H2NiO2 (P-3m1, No. 164), started as P-3m1 by SCAN -> largest atomic spin magnetic moment 1.697 μB [observed: ordered moment = 2 μB (beta, brucite type, powder, for Ni, neutron diffraction)]
EuAl2Si2 (P-3m1), +0.5% uniaxial strain along [0001] by WC -> largest atomic spin magnetic moment 6.674 μB
NiAg2MgF7 (Imma, No. 74) by PBE+U -> largest atomic spin magnetic moment 1.840 μB
Sr2GeMnO6 (P-3m1, No. 164), at 1.5 GPa by PBEsol (remark: not the ground state) -> largest atomic spin magnetic moment 2.363 μB
RuGdSi3 (Pm-3m, No. 221) by PBE+U -> largest atomic spin magnetic moment 6.890 μB
Cu4VNi3O8 (R-3m) by PBE+U -> largest atomic spin magnetic moment 1.730 μB
MnCaSe2 (I4_1/amd, No. 141) by LDA -> largest atomic spin magnetic moment 4.588 μB
CrVCl6, two-dimensional structure, -1% uniaxial strain in its plane, at right angles to a shortest lattice vector by PBE -> largest atomic spin magnetic moment 3.015 μB
BiCoO4 (Imma, No. 74) by r2SCAN -> largest atomic spin magnetic moment 0.000 μB
InNi10Co12Si6 (F-43m, No. 216) by PBE -> largest atomic spin magnetic moment 1.340 μB
V2Fe2BaO8 (P1, No. 1) by PBE+U -> largest atomic spin magnetic moment 3.730 μB
MnSe (P6_3/mmc, No. 194) by LDA -> largest atomic spin magnetic moment 2.741 μB, G_VRH 39.48 GPa, VRH Young's modulus 98.65 GPa, νH 0.249, polycrystalline P-wave velocity 4.292 km/s, aggregate shear-wave velocity VS 2.479 km/s
Ni2BaPAs (P4mm, No. 99), spins alternating (100) planes by PBE -> largest atomic spin magnetic moment 0.000 μB, E − E(FM start) 5.53 meV per Ni atom
FeSe (Cmme, No. 67), +3% uniaxial strain along [010] by r²SCAN+rVV10 -> largest atomic spin magnetic moment 2.764 μB
TiMnIn2Te4 (I-42m, No. 121) by revPBE -> largest atomic spin magnetic moment 3.957 μB
Pd4Mn8B (Fd-3m, No. 227) by PBE -> largest atomic spin magnetic moment 3.810 μB
IrMnCa3O6 (R-3c, No. 167) by PBE+U -> largest atomic spin magnetic moment 4.500 μB
VAg2AsO6 (P-1, No. 2) by r2SCAN -> largest atomic spin magnetic moment 0.000 μB
CuNa2F4 (P2_1/c, No. 14), +2% uniaxial strain along [010] by SCAN -> largest atomic spin magnetic moment 0.776 μB
Fe2WZrSi2 (Pm, No. 6) by PBE -> largest atomic spin magnetic moment 1.560 μB
MoMnP2 (P-6m2, No. 187), at 3 GPa by HSE06 -> largest atomic spin magnetic moment 2.625 μB
V2SrBaO6 (P6_3/mmc, No. 194) by PBE+U -> largest atomic spin magnetic moment 0.920 μB
V2SSe3 (P3m1, No. 156), +2% biaxial strain in the (0001) plane by HSE06 -> largest atomic spin magnetic moment 1.272 μB
CrPS4, two-dimensional structure by HSE03 -> largest atomic spin magnetic moment 2.969 μB